{"compound": "LiSr₂ReO₆", "space_group": "I4/m", "method": "WC", "remark": "doubtful: it includes the strain energy of another functional's geometry", "formation energy [eV per atom]": -2.44}
{"compound": "In₅AlGa₂P₃Sb₅", "space_group": "Pm", "method": "r²SCAN", "energy of mixing from In5Ga3P3Sb5 and In5Al3P3Sb5 in the Pm structure [meV/atom]": -2.019}
{"compound": "CaCd₃", "space_group": "Pm-3m", "method": "PBEsol", "remark": "doubtful", "density of states within about 0.4 eV of the Fermi level [states/eV per atom]": 0.520}
{"compound": "Au₄Ag", "space_group": "P-1", "method": "PBE", "density of states within about 0.4 eV of the Fermi level [states/eV per atom]": 0.270}
{"compound": "Sc3InAlN5", "space_group": "Imm2", "system": "neutral Sc vacancy (site 1 of 3), 30-atom cell", "method": "PBE", "mean outward shift of the defect site's first shell of neighbours [Å]": 0.175, "largest shift of a host atom [Å]": 0.196}
{"compound": "rocksalt lead telluride", "system": "selenium-for-tellurium substitution, 1 out of 16", "method": "PBEsol", "computed widest gap near the Fermi level [eV]": 0.429, "computed gap between filled and empty levels [eV]": 0.429, "measured": "undoped PbTe (rock salt, Fm-3m): band gap = 0.31 eV (300 K)"}
{"compound": "LuOs₃B₂", "space_group": "P6/mmm", "method": "r²SCAN", "lattice constant a [Å]": 5.499, "lattice constant c [Å]": 3.017, "measured": "a = 5.461, c = 3.07 Å (polycrystal, powder XRD)"}
{"compound": "Li₄Zn₄AsP₃", "space_group": "P-43m", "method": "LDA", "volume [Å³ per atom]": 15.0}
{"compound": "InGaNSb", "space_group": "P3m1", "method": "PET-OMat-S (machine-learned potential)", "bulk modulus [GPa]": 63}
{"compound": "Cs6OBr4", "space_group": "R-3c", "method": "SevenNet-0 (machine-learned potential)", "formation energy [eV per atom]": -1.67}
{"compound": "CrMoCN", "space_group": "P3m1", "method": "PBE", "remark": "doubtful; without LO-TO splitting", "highest zone-center phonon [cm⁻¹]": 687}
{"compound": "In₄TeS₃", "system": "2D form", "method": "PBEsol", "mean distance to the nearest neighbour [Å]": 2.565, "height between the outermost atoms [Å]": 3.515, "lattice constant a [Å]": 5.848, "lattice constant b [Å]": 7.940, "mean distance from S to its 3 nearest neighbours [Å]": 2.544, "mean distance from Te to its 3 nearest neighbours [Å]": 2.847}
{"compound": "In₂CS", "space_group": "P3m1", "system": "neutral sulfur on the indium site (4-fold site), 36-atom cell, chemical potentials of the pure elements", "method": "r²SCAN", "remark": "doubtful: it includes the strain energy of another functional's geometry", "formation energy [eV]": 1.11}
{"compound": "(10-10)-oriented NiAs-type PtSn surface", "system": "thickness t = 7.1 Å", "method": "PET-OMat-S (machine-learned potential)", "surface energy [J/m²]": 0.78}
{"compound": "Ca2CrWO8", "space_group": "I-4m2", "method": "RPBE", "formation energy [eV per atom]": -2.58}
{"compound": "YCu", "space_group": "Pm-3m", "system": "La substituting for Y, 6.25% La", "method": "PBE", "density of states within about 0.4 eV of the Fermi level [states/eV per atom]": 0.733}
{"compound": "willemite-II Si3N4", "space_group": "I-43d", "method": "HSEsol", "computed widest gap near the Fermi level [eV]": 5.421, "computed gap between filled and empty levels [eV]": 5.421, "measured": "Si3N4 (c (cubic), Fd-3m): band gap = 4.8 eV"}
{"compound": "(11-20)-oriented Ag₂LiCl₂Br surface", "space_group": "P3m1", "system": "thickness t = 3.8 Å", "method": "PBE+D3", "ionization energy [eV]": 6.24}
{"compound": "tellurium disulfide (TeS₂)", "space_group": "C2", "method": "PBE+D3", "remark": "doubtful: it includes the strain energy of another functional's geometry", "energy of mixing from S and Te in the P3121 structure [meV/atom]": 50.03}
{"compound": "GeSSe", "space_group": "P2₁/m", "system": "2D form, N = 3 layers", "method": "PBE+D3(BJ)", "work function [eV]": 5.64}
{"compound": "(11-20)-oriented Hg₂SeTe surface", "space_group": "P3m1", "system": "thickness t = 6.9 Å", "method": "WC", "computed smallest direct gap [eV]": 1.142}
{"compound": "Ta₂WMoS₈", "space_group": "Pmm2", "system": "neutral interstitial oxygen, 24-atom cell, chemical potentials of the pure elements", "method": "r²SCAN", "remark": "doubtful: it includes the strain energy of another functional's geometry", "formation energy [eV]": -0.50}
{"compound": "Nb3Co8Al", "space_group": "C2/m", "method": "RPBE", "density of states within about 0.4 eV of the Fermi level [states/eV per atom]": 0.753}
{"compound": "Sc₂InAlGaN₅", "space_group": "Imm2", "method": "PBE", "remark": "doubtful: it includes the strain energy of another functional's geometry", "formation energy [eV per atom]": -0.86}
{"compound": "orpiment (arsenic trisulfide)", "system": "2D form, 1-layer-thick film", "method": "HSE06@PBE", "computed smallest direct gap [eV]": 3.334, "measured": "bulk As2S3 (phase not stated): smallest direct gap = 2.8 eV (single crystal, absorption)"}
{"compound": "LaBi₂", "space_group": "Cmce", "system": "zirconium-for-lanthanum substitution, 1 out of 8", "method": "r²SCAN", "remark": "doubtful: it includes the strain energy of another functional's geometry", "substitution energy [eV]": 1.97}
{"compound": "HfTiV₂Zn₁₂", "space_group": "I4/mmm", "method": "LDA", "remark": "doubtful: it includes the strain energy of another functional's geometry", "energy of mixing from TiVZn6 and HfVZn6 in the P4/mmm structure [meV/atom]": 2.125}
{"compound": "TiRuNb₂O₈", "space_group": "C222", "method": "MACE-MPA-0 (machine-learned potential)", "highest zone-centre vibration of the computed cell [cm⁻¹]": 633.5}
{"compound": "zirconium titanate (ZrTiO₄)", "space_group": "P2/c", "system": "(001) surface plane, thickness t = 5.2 Å", "method": "HSEsol", "ionization energy [eV]": 7.35}
{"compound": "NiAs-type MoN", "space_group": "P63/mmc", "system": "(10-10) surface, 7.5 Å film", "method": "LDA", "mean distance to the nearest neighbour [Å]": 2.097, "distance between the film's outermost nuclei [Å]": 6.262, "shortest distance between two atoms [Å]": 2.079}
{"compound": "GaAlN₂", "space_group": "P3m1", "system": "neutral gallium vacancy (site 1 of 2), 32-atom cell, chemical potentials of the pure elements", "method": "SevenNet-l3i5+D3(BJ) (machine-learned potential)", "formation energy [eV]": 7.63}
{"compound": "NbSi3C4", "space_group": "P3m1", "system": "Ta substituting for Nb, 1 in 4", "method": "PBE", "remark": "doubtful: it includes the strain energy of another functional's geometry", "substitution energy [eV]": -0.25}